{"compound": "AsO2 (arsenic dioxide)", "space_group": "Pnma, No. 62", "method": "DFT-r2SCAN", "volume [Å³/atom]": 13.9, "lab value": "volume = 13.63 Å³/atom (diffraction)"}
{"compound": "Ir2Pt7B", "space_group": "R3m, No. 160", "method": "r²SCANh", "volume [Å³/atom]": 14.2}
{"compound": "Li8ThO6", "space_group": "R-3", "method": "DFT-r2SCAN", "volume [Å³/atom]": 10.2}
{"compound": "Pd2AsTe3Se3", "space_group": "R3, No. 146", "method": "DFT (LDA)", "volume [Å³/atom]": 21.6}
{"compound": "LaCI", "space_group": "C2/m", "method": "r²SCAN+rVV10", "volume [Å³/atom]": 28.4}
{"compound": "RbInO2", "space_group": "R-3m, No. 166", "method": "DFT-r2SCAN", "volume [Å³/atom]": 15.6}
{"compound": "BaRh2Al2", "space_group": "I4/mmm", "method": "DFT-PBEsol", "volume [Å³/atom]": 19.4}
{"compound": "YZr2As3", "space_group": "P-3m1, No. 164", "method": "r²SCAN+rVV10", "volume [Å³/atom]": 21.4}
{"compound": "LiCa2PtN2", "space_group": "Pmmm, No. 47", "method": "DFT-PBEsol", "volume [Å³/atom]": 16.0}
{"compound": "RbK3BH4", "space_group": "P-4m2, No. 115", "method": "DFT-r2SCAN", "volume [Å³/atom]": 34.9}
{"compound": "Li2TmTl5", "space_group": "P4/mmm", "method": "DFT-r2SCAN", "volume [Å³/atom]": 23.4}
{"compound": "Pb2(SeO3)F2", "space_group": "Cm, No. 8", "method": "r²SCAN+rVV10", "volume [Å³/atom]": 16.1}
{"compound": "Rh3InSnSe2", "space_group": "R-3m, No. 166", "method": "DFT-r2SCAN", "volume [Å³/atom]": 18.8}
{"compound": "BiAsO4 (bismuth(III) arsenate)", "space_group": "Cmcm, No. 63", "method": "vdW-DF-cx", "volume [Å³/atom]": 14.5, "lab value": "BiAsO4 (P21/c): volume = 13.35 Å³/atom (diffraction)"}
{"compound": "KLaO2", "space_group": "Fd-3m, No. 227", "method": "DFT-r2SCAN", "volume [Å³/atom]": 18.4, "lab value": "KLaO2 (R-3m): volume = 18.49 Å³/atom (diffraction)"}
{"compound": "Ca3Y5As4", "space_group": "R-3m, No. 166", "method": "DFT-PBEsol", "volume [Å³/atom]": 29.8}
{"compound": "TaRhSi", "space_group": "Pnma, No. 62", "method": "DFT-r2SCAN", "volume [Å³/atom]": 14.5, "lab value": "volume = 14.51 Å³/atom (diffraction)"}
{"compound": "K2In2SiS4", "space_group": "P2_12_12, No. 18", "method": "DFT-r2SCAN", "volume [Å³/atom]": 29.9}
{"compound": "Mg2Pd5Ga3", "space_group": "R-3m, No. 166", "method": "DFT-PBEsol", "volume [Å³/atom]": 14.7}
{"compound": "NaCa2ScO4", "space_group": "Fmm2, No. 42", "method": "DFT-r2SCAN", "volume [Å³/atom]": 12.8}
{"compound": "CsWO3(OH)", "space_group": "P2_1/c, No. 14", "method": "DFT-PBEsol", "volume [Å³/atom]": 14.5}
{"compound": "pyrochlore Sn2Ta2O7", "method": "DFT-r2SCAN", "volume [Å³/atom]": 13.7, "lab value": "volume = 13.04 Å³/atom (diffraction)"}
{"compound": "Y2MgPt", "space_group": "Fm-3m, No. 225", "method": "DFT-r2SCAN", "volume [Å³/atom]": 23.2}
{"compound": "Cu3In3Se4Br4", "space_group": "P-4, No. 81", "method": "r²SCAN+rVV10", "volume [Å³/atom]": 26.6}